At the DFT-HSE06 level, monoclinic CdO3Ti in P2_1/c shows a computed smallest valence-to-conduction band separation at the same k-point of 4.48 eV. As measured, CdO3Ti (Pnma) has a band gap of 2.8 eV (powder, diffuse reflectance).
At the DFT-HSE06 level, NH4H2PO2 in Cmme shows a computed smallest valence-to-conduction band separation at the same k-point of 6.72 eV.
According to DFT-HSE06, Cu3VTe4 in Fmm2 has a computed smallest valence-to-conduction band separation at the same k-point of 1.08 eV.
According to DFT-HSE06, trigonal Bi2F7Rb in P-3m1 has a computed smallest valence-to-conduction band separation at the same k-point of 6.66 eV.